Calculated properties

| Crystal | Space group | Case | Functional | Remark | Result | experimental value |
|---|---|---|---|---|---|---|
| HfPtNiZn | F-43m | +2% biaxial strain in the (111) plane | MS-B86bl | - | D(E) averaged from about 0.2 eV below to about 0.2 eV above EF 0.556 states/eV per atom; ⟨vF⟩ 5.178 10⁵ m/s; strain energy 9.929 meV per atom; average in-plane normal stress (+ tensile, − compressive) 5.196 GPa | - |
| K₆OTe₂ | P-3m1, #164 | - | DFT (r2SCAN) | doubtful: two programs disagree under PBEsol | min. optical phonon freq. at Γ (imag. as negative) 38.08 1/cm | - |
| Nb2ReZn | P4/mmm | - | DFT (r2SCAN) | - | min. optical phonon freq. at Γ (imag. as negative) 137.7 1/cm | - |
| V2Ni3 | I4/mmm | - | DFT (PBEsol) | - | min. optical phonon freq. at Γ (imag. as negative) 128.6 1/cm | - |
| strontium peroxide | Cmcm, #63 | at the lattice parameters of CaO₂ | PBEsol+D3 | - | min. optical phonon freq. at Γ (imag. as negative) -110.2 1/cm | - |
| AsGa₂In₂Sb₃ | Pmm2, #25 | - | SevenNet-0 (machine-learned potential) | - | volume per atom 31 Å³ per atom | - |
| Ru2CoAl3 | P4/mmm | - | DFT (r2SCAN) | without LO-TO splitting | highest-frequency Γ mode without LO–TO splitting 392 1/cm | - |
| HgPtTi | P4/nmm, #129 | under +1.2% shear between [100] and [001] | DFT-LDA | - | D(E) averaged from about 0.2 eV below to about 0.2 eV above EF 0.914 states/eV per atom; strain energy 0.521 meV per atom; shear component of the stress tensor 0.886 GPa | - |
| Cd4Zn4S7Se | P3m1 | - | PET-OMat-S (machine-learned potential) | - | single-crystal elastic constant C44 18.83 GPa; νH 0.327; longitudinal sound speed in the polycrystalline material 4.396 km s⁻¹; shear sound speed (polycrystalline) 2.227 km s⁻¹; Debye temperature derived from elastic moduli 259.5 K | - |
| distrontium cuprate | Immm, #71 | +1.2% equibiaxial strain in (001) | DFT (r2SCAN) | - | min. optical phonon freq. at Γ (imag. as negative) 119.2 1/cm | - |
| zinc-blende beryllium sulfide | F-43m, #216 | pressure: 4.5 GPa | DFT-LDA | without LO-TO splitting | highest-frequency Γ mode without LO–TO splitting 623 1/cm | - |
| N₂NbV | Imm2, #44 | uniaxially strained by -1.2% along [001] | OFR2 | - | D(E) averaged from about 0.2 eV below to about 0.2 eV above EF 0.122 states/eV per atom | - |
| Hf₄Mo | I4/m, #87 | - | DFT (r2SCAN) | - | volume per atom 21 Å³ per atom | - |
| AgCa₂P₂Pd | P-6m2, #187 | - | MS1 | - | D(E) averaged from about 0.2 eV below to about 0.2 eV above EF 0.189 states/eV per atom | - |
| BeCd₂S₅Zn₂ | Imm2, #44 | - | DFT (r2SCAN) | - | direction-averaged hole mass mh (harmonic mean) 0.432 m₀ | - |
| AlCd₂ | Cmmm, #65 | - | vdW-DF-C09 | - | volume per atom 20 Å³ per atom | - |
| alpha-B | R-3m | - | hybrid DFT (HSE06) | - | calculated lowest direct bandgap 2.433 eV | B (amorphous): smallest direct gap 2.08 eV (298 K, onset of direct absorption, tentative assignment, 0.37 um film, optical absorption) |
| Si₇Sn₃ | I-4m2, #119 | uniaxially strained by -3% along [110] | DFT (r2SCAN) | doubtful: the average over energy may be far from the value at the Fermi level itself, and can even change the other way | D(E) averaged from about 0.2 eV below to about 0.2 eV above EF 0.121 states/eV per atom | - |
| BeCd3Te4 | Cm | - | DFT (r2SCAN) | - | Voigt–Reuss–Hill shear modulus 17.07 GPa; isotropic Young's modulus in the Voigt–Reuss–Hill (VRH) scheme 45.22 GPa; highest zone-center phonon frequency of the computed cell 398.8 1/cm; CdTe–BeTe mixing energy (P63mc endmembers as reference) 52.72 meV per atom; νH 0.325; longitudinal sound speed in the polycrystalline material 3.432 km s⁻¹ | - |
| Mo₂NbV | P4/mmm, #123 | - | DFT (PBEsol) | - | single-crystal elastic constant C13 149.6 GPa; single-crystal elastic constant C33 400.6 GPa; single-crystal elastic constant C44 63.70 GPa; direction-averaged Drude plasma frequency 8.086 eV; basal-plane Drude plasma energy ħω_p 8.044 eV; intraband plasma frequency ωp (E ∥ c) 8.169 eV | - |
| LiZnP | P63mc | - | PBEsol on HSE06 bands + SOC | - | orientation-averaged electron mobility at 300 K 130.8 cm2/V·s; electron mobility perpendicular to the c axis at 300 K 116.5 cm2/V·s; μe,∥c (300 K) 159.4 cm2/V·s; one-third of the trace of the hole mobility tensor at 300 K 244.8 cm2/V·s; mobility of holes parallel to the basal plane at T = 300 K 110.5 cm2/V·s; hole mobility parallel to c at T = 300 K 513.4 cm2/V·s | LiZnP (F-43m): electron mobility 25 cm²/(V s) (1e+16 carriers per cm³, 295 K, Hall mobility, Hall effect), hole mobility 25 cm²/(V s), hole mobility 25 cm²/(V s) (295 K, Hall mobility, van der Pauw Hall effect) |
| SrZrAs2O8 | C2/m | at 12 GPa | DFT (r2SCAN) | - | a-axis length 7.487 Å; length of lattice vector b 5.501 Å; c lattice constant 7.307 Å; ρ 5.066 g/cc; average nearest-neighbor distance 1.765 Å; d_min(Zr–first shell) 2.027 Å | - |
| CsF₇LuSc | Amm2, #38 | - | DFT (r2SCAN) | doubtful | direction-averaged hole mass mh (harmonic mean) 4.971 m₀ | - |
| B₂Ni₂Sc | C2/c, #15 | - | DFT (r2SCAN) | - | D(E) averaged from about 0.2 eV below to about 0.2 eV above EF 0.507 states/eV per atom | - |